{"compound": "Bi2Te3", "space_group": "R-3m", "method": "GFN1-xTB (tight binding)", "stiffness matrix element C11 [GPa]": 65.31, "stiffness matrix element C12 [GPa]": 36.16, "stiffness matrix element C13 [GPa]": 38.23, "stiffness matrix element C33 [GPa]": 48.22, "stiffness matrix element C44 [GPa]": -4.49, "experiment": "C11 = 68.47 GPa (single crystal, 300 K, sound velocity), C12 = 21.8 GPa (280 K, ultrasound), C13 = 27 GPa (280 K, ultrasound), C33 = 47.7 GPa (280 K, ultrasound), C44 = 27.38 GPa (single crystal, 300 K)"}
{"compound": "TiPt3 intermetallic", "system": "(111) thin film, thickness ~9 Å, Ir replacing the outermost Pt atoms", "method": "rVV10", "work function φ [eV]": 5.4}
{"compound": "Si2CGe", "space_group": "Cm", "system": "(010) surface, 5.2 Å film", "method": "PBE", "average DOS within approximately ±0.2 eV of the Fermi level [states/eV per atom]": 0.406}
{"compound": "ordered PbS0.5Se0.5(10-10) surface", "space_group": "R-3m", "system": "3.7 Å thin film", "method": "PET-OMAD-S (machine-learned potential)", "γ_surf [J m-2]": 0.5}
{"compound": "Si5C3SnGe", "space_group": "Cm", "method": "GFN1-xTB (tight binding)", "K_0 [GPa]": 112}
{"compound": "SnGeBi2Sb2Te8", "space_group": "C2/m", "method": "LDA", "average DOS within approximately ±0.4 eV of the Fermi level [states/eV per atom]": 0.442}
{"compound": "matlockite-type BaFI(100) surface", "system": "6.9 Å thin film", "method": "PBEsol", "calculated E_g [eV]": 3.3}
{"compound": "PtNiGeSi", "space_group": "Pmc21", "method": "PET-OMat-S (machine-learned potential)", "remark": "without LO-TO splitting", "highest phonon wavenumber at q = 0 (without LO–TO splitting) [1/cm]": 370}
{"compound": "Zr2Si", "space_group": "I4/mcm", "system": "(101) surface, 10.3 Å film", "method": "RPBE", "average DOS within approximately ±0.2 eV of the Fermi level [states/eV per atom]": 0.769}
{"compound": "Sc2YN3 (scandium yttrium nitride)", "space_group": "I4/mmm", "system": "(110) facet, 9.3 Å thin film", "method": "PBEsol", "γ_surf [J m-2]": 1.1}
{"compound": "Al3BN4", "system": "two-dimensional (2D) nanosheet", "method": "HSEsol", "calculated E_g [eV]": 4.1}
{"compound": "Ag2PbSnSe4 (silver lead tin selenide)", "space_group": "I-4", "system": "indium on the tin site (In_Sn), 1-in-4 replacement", "method": "PET-OMat-S (machine-learned potential)", "substitution energy [eV]": -0.3}
{"compound": "GeSb2Se4", "system": "As substituting for Se (next to 3 Sb) in a sheet, under +2.4% of biaxial strain in its plane, 25% As", "method": "LDA", "remark": "doubtful", "work function φ [eV]": 5.7}
{"compound": "Zr2CS MAX phase", "system": "nitrogen on the carbon site (N_C), 1-in-8 replacement", "method": "r2SCAN", "a-axis length [angstrom]": 3.425, "lattice parameter c [angstrom]": 12.16, "average distance from the dopant site to its 6 nearest neighbors [angstrom]": 2.320, "volume change per atom [%]": -0.487}
{"compound": "LaCuOSe", "space_group": "P4/nmm", "system": "sulfur on the selenium site (S_Se), 1-in-8 replacement", "method": "PBE", "a-axis length [angstrom]": 4.067, "lattice parameter c [angstrom]": 8.811, "average distance from the dopant site to its 4 nearest neighbors [angstrom]": 2.391, "volume change per atom [%]": -0.861}
{"compound": "ZrWS2 (zirconium tungsten sulfide)", "space_group": "Pmm2", "system": "neutral zirconium on the tungsten site (Zr_W), 32 atoms/cell", "method": "PBE", "mean outward NN displacement Δr around the defect [angstrom]": 0.041, "maximum atomic displacement in the host lattice [angstrom]": 0.108}